Compound  Space group  Case  Theory  Remark  Result  observed
ZnSe  -  -  HSE06, with r2SCAN's spin-orbit correction  -  computed bandgap of the photodiode absorber 2.36 eV  -
TmGaO3  P63cm  -  hybrid DFT (HSE06)  4f moments left out  net spin moment 0.00 μB/atom  -
La3GaO6  Cmc21  -  r2SCANh  -  E_form -3.37 eV atom⁻¹  -
Ba6Rh2Ag  C2/m  gap: HSE06  r2SCAN+rVV10, with independent particles  -  absorber thickness for OD = 3 at λ = 193 nm 94 nm; thin-film refractive index (n) at λ = 193 nm 1.16; extinction coefficient κ of the film at a wavelength of 193 nm 1.18  -
Cd2V2O7  C2/m  -  hybrid DFT (HSE06)  -  computed smallest direct gap 4.35 eV; density 4.67 g/cc; formation energy ΔEcp relative to the most competing phases -43 meV atom⁻¹  -
CuInSnS4  Imma  -  HSE06 with spin-orbit coupling where it matters, over all directions  -  average electron effective mass 0.44 mₑ  -
Cu2MgSiS4  Pmn21  -  DD-r2SCANH with spin-orbit coupling  -  computed electronic band gap 3.47 eV  band gap 3.2 eV (powder, UV/Vis/NIR diffuse reflectance)
Sc4GeTe3  Cmmm  -  r2SCAN, with independent particles  -  extinction coefficient κ of the film at a wavelength of 365 nm 1.49; thin-film refractive index (n) at λ = 365 nm 2.93  -
SrSm2O4  Fd-3m  -  DFT (r2SCAN)  -  density 5.98 g/cc; formation energy ΔEcp relative to the most competing phases 37 meV atom⁻¹  -
CaZn2F6  P-31m  (11-22) slab  r2SCAN+rVV10  -  γ_surf 0.76 J m-2  -
Ag3Te2  P-421m  -  hybrid DFT (HSE06)  -  net spin moment 0.00 μB/atom  -
LaYMn4Si4  P4/mmm  -  DFT (r2SCAN)  -  shear modulus G 69 GPa; elastic modulus 164 GPa  -
ordered Mg0.25Zn0.75S  P3m1  -  hybrid DFT (HSE06)  -  maximum directional lattice thermal conductivity κ_lat at T = 300 K (BTE with HSE06 force constants) 20.82 W m⁻¹ K⁻¹  -
Nb5Ga3  I4/mcm  -  DFT (r2SCAN)  -  E_form -0.41 eV atom⁻¹  formation enthalpy -212 kJ/mol (powder, high-temperature direct synthesis calorimetry)
PrGaO3  Pnma  -  the Bethe-Salpeter equation (on r2SCAN's bands, from G0W0's gap)  4f levels left out  computed excitation energy of the lowest bright exciton (using the G0W0 quasiparticle gap) 5.95 eV  -
clinopyroxene NaCrGe2O6  -  (22-1) slab  r2SCAN+U  perhaps lowered by a distortion  γ_surf 1.16 J m-2  -
Mg3Ni4Al2  P-3m1  -  DFT (r2SCAN)  -  average volume per atom 13.3 Å^3/atom  -
CrB-type VB  Cmcm  -  DFT (r2SCAN)  -  E_form -0.92 eV atom⁻¹  formation enthalpy -33.1 kcal/mol (298 K)
La4OsSi  C2/c  -  DFT (r2SCAN)  -  E_form -0.38 eV atom⁻¹  -
BaCuScTe3  Cmcm  -  DFT (r2SCAN)  -  shear modulus G 24 GPa; elastic modulus 59 GPa  -
3R-CuRhO2  -  temperature: 300  hybrid DFT (HSE06)  -  maximum directional lattice thermal conductivity κ_lat at T = 300 K (BTE with HSE06 force constants) 114.13 W m⁻¹ K⁻¹; mean lattice contribution to the thermal conductivity at 300 K with all elements monoisotopic (Boltzmann equation, HSE06) 113.51 W m⁻¹ K⁻¹; fractional four-phonon scattering rate Γ4/Γ_tot of heat-carrying phonons at 300 K from the HSE06 Boltzmann transport equation (BTE) 14.1 %; mean free path above which phonons carry half of the heat at 300 K (Boltzmann transport, HSE06) 143.7 nm; lattice thermal conductivity along the a axis at 300 K from the Boltzmann transport equation with HSE06 114.13 W m⁻¹ K⁻¹; b-axis lattice thermal conductivity at 300 K (HSE06, phonon BTE) 114.13 W m⁻¹ K⁻¹  -
Zr2Ag3  P4/nmm  (111) surface  DFT (r2SCAN)  -  γ_surf 1.52 J m-2  -
Er2Si2O7  P21/c  -  DFT (r2SCAN)  -  shear modulus G 71 GPa; elastic modulus 185 GPa  Young's modulus 144 GPa (polycrystal, nanoindentation)
InSiTe3  P-31m  -  an optimally tuned hybrid with spin-orbit coupling  -  computed electronic band gap 0.83 eV  -